1. Ti2ScN3 (P-3m1): r2SCAN meta-GGA mass per unit volume 5.05 g/cm3, ΔE vs. competing phases 0 meV per atom, E_coh 6.65 eV atom⁻¹, density of states at the Fermi level 0.32 per eV per atom
2. Nb31YN32 (Pm-3m): r2SCAN meta-GGA mass per unit volume 8.19 g/cm3, ΔE vs. competing phases 229 meV per atom, E_coh 6.69 eV atom⁻¹, density of states at the Fermi level 0.47 per eV per atom
3. V8LiO14 (Pm): r2SCAN meta-GGA mass per unit volume 4.48 g/cm3, ΔE vs. competing phases 197 meV per atom, E_coh 5.88 eV atom⁻¹, density of states at the Fermi level 0.11 per eV per atom
4. ordered Cd0.25Zn0.75Te (R3m): r2SCAN+rVV10 mass per unit volume 5.71 g/cm3, ΔE vs. competing phases 15 meV per atom, E_coh 2.55 eV atom⁻¹
5. Zn3Ta2O8 (C2/c): r2SCAN+rVV10 mass per unit volume 7.23 g/cm3, ΔE vs. competing phases 9 meV per atom, E_coh 5.86 eV atom⁻¹
6. AlFe3Mn4 (Cm): r2SCAN meta-GGA mass per unit volume 6.52 g/cm3, ΔE vs. competing phases 80 meV per atom, E_coh 3.83 eV atom⁻¹, density of states at the Fermi level 0.65 per eV per atom
7. La5Si2Bi2 (Cmce): r2SCAN+rVV10 mass per unit volume 6.97 g/cm3, ΔE vs. competing phases 16 meV per atom, E_coh 4.96 eV atom⁻¹, density of states at the Fermi level 0.69 per eV per atom
8. hexagonal Ga3Pu: r2SCAN meta-GGA mass per unit volume 9.65 g/cm3, ΔE vs. competing phases -11 meV per atom, E_coh 3.41 eV atom⁻¹, density of states at the Fermi level 0.67 per eV per atom; vs measured: density = 9.48 g/cm³ (Ni3Sn type, X-ray)
9. AgSb2Te4 (R-3m): r2SCAN+D4 mass per unit volume 6.80 g/cm3, ΔE vs. competing phases 0 meV per atom, density of states at the Fermi level 0.41 per eV per atom
10. AlCu2La2 (Immm): r2SCAN meta-GGA mass per unit volume 6.38 g/cm3, ΔE vs. competing phases 9 meV per atom, E_coh 4.14 eV atom⁻¹, density of states at the Fermi level 1.00 per eV per atom
11. Ni21Hf2B6 (Fm-3m): r2SCAN meta-GGA mass per unit volume 9.55 g/cm3, ΔE vs. competing phases -14 meV per atom, E_coh 5.47 eV atom⁻¹, density of states at the Fermi level 0.65 per eV per atom
12. AgCd2GaTe4 (I-42m): r2SCAN+rVV10 mass per unit volume 5.86 g/cm3, ΔE vs. competing phases 6 meV per atom, E_coh 2.76 eV atom⁻¹
13. TlZr3C2 (P6_3/mmc): r2SCAN meta-GGA mass per unit volume 8.31 g/cm3, ΔE vs. competing phases -15 meV per atom, E_coh 6.60 eV atom⁻¹, density of states at the Fermi level 0.26 per eV per atom
14. Ti2Sn (P63/mmc): r2SCAN meta-GGA mass per unit volume 6.52 g/cm3, ΔE vs. competing phases 13 meV per atom, E_coh 4.58 eV atom⁻¹
15. zincblende gallium arsenide (F-43m): r2SCAN meta-GGA mass per unit volume 5.28 g/cm3, ΔE vs. competing phases -454 meV per atom, E_coh 3.31 eV atom⁻¹; vs measured: density = 5.317 g/cm³ (zincblende, 300 K), cohesive energy = 3.34 eV per atom (with the zero-point energy taken out)
16. ordered GaTe0.5Se0.5 (P-6m2): r2SCAN+rVV10 mass per unit volume 5.25 g/cm3, ΔE vs. competing phases 32 meV per atom, E_coh 3.33 eV atom⁻¹